First-principles data

Calculations on Sr$_2$MgBr$_6$ in C2/m, no. 12 with PET-MAD-S 1.6+D3(BJ) (machine-learned potential) yield a shear modulus (Hill average) of 13.78 GPa, a Young's modulus (Hill average) of 35.02 GPa and a Poisson's ratio (Hill average) of 0.271.
With PET-OMat-S (machine-learned potential), we obtain for CoAuSn$_2$ in P$\bar{3}$m1, no. 164 a lowest optical phonon at the zone centre (negative if imaginary) of 91.87 cm⁻¹.
With PET-OMAD-S (machine-learned potential), we obtain for Ga8P3Sb5 in P3m1 a bulk modulus of 57 GPa.
With CHGNet 0.3.0 (machine-learned potential), we obtain for NiIn$_2$AlO$_6$ in R3, no. 146 a bulk modulus of 112 GPa.
Calculations on Sc$_5$FeTe$_4$ in I4/m, no. 87 (under 0.5 GPa) with DFT (r2SCAN) yield a volume of 24.6 Å³ per atom.
Calculations on PbSnO3 in R-3 (+4.5% uniaxial strain along [1-100], other dimensions held) with DFT (PBEsol) yield a calculated smallest direct gap of 2.705 eV. Experiment gives unstrained PbSnO3 (Fd-3m) a band gap of 2.8 eV (powder, UV-vis diffuse reflectance).
Calculations on Cs2UO4 in Cmmm with DFT (r2SCAN) (remark: doubtful) yield a mean electron effective mass of 6.43 electron masses.
With MACE-MPA-0 (machine-learned potential), we obtain for Al$_6$N$_2$P$_3$Sb in Pm, no. 6 a formation energy of -0.59 eV per atom.
Calculations on Si$_5$C$_3$ in P$\bar{4}$m2, no. 115 (under 3 GPa) with N12 yield a calculated band gap of 0.00 eV.
Calculations on CaTiCl$_6$ in R$\bar{3}$, no. 148 with DFT (PBEsol) yield a formation energy of -1.90 eV per atom.
Calculations on LaYTi$_2$O$_6$ in P4/mmm, no. 123 with MACE-MPA-0 (machine-learned potential) yield a formation energy of -3.24 eV per atom.
Calculations on Rb$_2$NbO$_3$F in I4mm, no. 107 with DFT (PBEsol) (remark: doubtful) yield a mean electron effective mass of 0.42 electron masses.
Calculations on Sc4PTeSeS in P2/m with DFT (r2SCAN) yield a calculated band gap of 0.00 eV.
Calculations on B2Sb3N4P in I-4m2 with LAK yield a density of states within about 0.2 eV of the Fermi level of 0.352 states/eV per atom.
Calculations on TiAg in P4/mmm with DFT (r2SCAN) yield a formation energy of 0.12 eV per atom. When TiAg (P4/nmm) is measured, the formation enthalpy is -3.199 kJ/mol (powder, direct synthesis calorimetry).
Calculations on Ba4Nb2O9 in P63/m with SevenNet-l3i5 (machine-learned potential) yield a formation energy of -2.82 eV per atom.